Crystal & Space group & System & Functional & Remark & Result & experimental value \\
\hline
CoHfSi2 & Cmcm, orthorhombic & (001) face, thickness t = 7.8 Å & GGA-PBEsol & - & DOS near EF (about ±0.2 eV) 0.533 states/eV per atom & - \\
In3Ga3As4Sb2 & Pmm2 & neutral In vacancy (site 2 of 3), 24-atom cell, from the pure elements & HSE & doubtful: it includes the strain energy of another functional's geometry & energy of formation 2.60 eV & - \\
ZrKSe2F & P2_1/m, monoclinic & (010) face, thickness t = 5.7 Å & GGA-PBEsol & - & γ_surf 0.58 J/m^2 & - \\
L12 Pd3Fe & - & - & PBEsol+SOC & - & magnetization M 1.07 Bohr magnetons per atom & saturation moment per atom = 1.147 μB (experimental moment per unit cell) \\